Experimentally, RuSn2 (I4/mcm) has a volume of 19.37 Å³/atom (diffraction). Calculations on RuSn₂ (I4/mcm) with TM yield a volume of 19 Å³ per atom.